Benchmark for C6H13HgNO2Se (P21)

Volume. Measurements give 11.13 Å³/atom (293 K, diffraction). Calculations give 10.28 Å³/atom with r²SCAN+rVV10.